First-principles data

formula; space group; system; method; remark; result; experimental value
TaSiGe2; P3m1; -; GGA-PBE; doubtful: it includes the strain energy of another functional's geometry; E_f 0.61 eV per atom; -
ZrPtGe2; Pmc21; -; PET-OMat-S (machine-learned potential); -; "isotropic shear modulus μ (Hill approximation) 35.77 GPa; Young's modulus E in the Hill approximation 97.50 GPa; ν (Hill average) 0.363; longitudinal sound velocity vl (polycrystalline) 4.124 km/s; transverse wave speed cT in a polycrystalline solid 1.914 km/s; Debye temperature from elastic constants 243.3 K"; -
NaHZr2O5; Cm; -; GGA-PBE; -; V/N 13.2 Å3/atom; -
dhcp Al; P63/mmc; started as P63/mmc; EAM (force field); -; bulk modulus B 72 GPa; Al (Fm-3m): bulk modulus 75 GPa (293 K)
M'-YTaO4; P2/c; -; HSE06@PBE; -; computed smallest valence-to-conduction band gap at the same k-point 6.377 eV; YTaO4 (C2/c): band gap 5.0 eV (transmittance)
Co7Ge4; P-6m2; under biaxial strain of +0.5% in the (0001) plane; DFT-LDA; -; "unit-cell parameter a 3.901 Å; lattice constant c 9.661 Å; crystallographic density Dx 9.169 g cm⁻³; mean nearest-neighbor separation 2.305 Å; shortest Co–X distance (X in the first shell) 2.252 Å; longest Co bond length in the first coordination shell 2.587 Å"; -
ordered Ga0.25Al0.75N; P1; ordered Cm structure with 42% unlike-atom pairs; r²SCAN; -; energy per atom referenced to the Pm atomic arrangement 0.670 meV/atom; -
In2SeS; P-6m2; +2% biaxial strain in the (0001) plane; r²SCAN+rVV10; -; V/N 28.7 Å3/atom; -
WNbO4; Cmmm; -; GGA-PBEsol; -; E_f -2.26 eV per atom; -
ordered Cd0.5Zn0.5O; P4/mmm; at p = 1 GPa; vdW-DF-C09; -; V/N 11.9 Å3/atom; -
ZnMg5O6; Amm2; -; r²SCAN; -; E_f -2.69 eV per atom; -
BeCd2S2Se; P3m1; -; HSE06@PBE; -; computed smallest valence-to-conduction band gap at the same k-point 1.784 eV; -
Cu3Ge; Pm-3m; -; PET-OMat-S (machine-learned potential); -; "longitudinal sound velocity vl (polycrystalline) 4.208 km/s; transverse wave speed cT in a polycrystalline solid 1.815 km/s; Debye temperature from elastic constants 261.1 K"; -
Si5C3Ge2; P3m1; -; GGA-PBEsol; -; DOS within ~0.2 eV of EF 0.209 states/eV per atom; -
ordered Si0.5Ge0.5; Cm; -; Tersoff (force field); -; min. optical phonon freq. at Γ (imag. as negative) 142.8 cm^-1; -
ordered Ga0.75Al0.25P; Pmm2; [100], [010] shear strain component = +3.38%; GGA-PBEsol; -; "min. optical phonon freq. at Γ (imag. as negative) 89.38 cm^-1; orientationally averaged electronic relative permittivity εr,∞ 10.06; orientationally averaged refractive index in the long-wavelength limit 3.172"; -
VSe; Cmcm; -; MACE-MPA-0 (machine-learned potential); doubtful: it relaxed to a cell whose proportions differ from the given one's by over 8%; V/N 17.9 Å3/atom; VSe (P63/mmc): volume 16.59 Å³/atom (diffraction)
SnMoS4; P2/m; -; rVV10; -; E_f -0.54 eV per atom; -
Ti2ZrN3; P-3m1; ε_[0001] = +1.5%, uniaxial; rev-vdW-DF2; -; "DOS within ~0.2 eV of EF 0.375 states/eV per atom; strain-induced change in total energy 2.451 meV/atom; uniaxial tensile stress (negative in compression) 5.105 GPa"; -
BiNaO2; R-3m; under biaxial strain of +1.5% in the (10-10) plane; GGA-PBE; doubtful; hole effective mass (harmonic mean over directions) 2.295 m_0; -
NiSnNb2O8; C2/m; -; DFT-LDA; -; V/N 12.9 Å3/atom; -
cubic ReO3; Pm-3m; -; AM05; doubtful; DOS within ~0.2 eV of EF 0.218 states/eV per atom; -
TiZr3Hf3N7; I4mm; under biaxial strain of -2.4% in the (100) plane; PET-MAD-S 1.6 (machine-learned potential); -; "strain-induced change in total energy 18.56 meV/atom; average in-plane stress (tensile positive) -11.04 GPa"; -
In2GaFeTe6; P-6m2; -; GGA-PBE; -; "DOS within ~0.2 eV of EF 0.598 states/eV per atom; spin polarization near EF -25.55 %; largest single-site spin moment (m_max) 2.108 μ_B"; -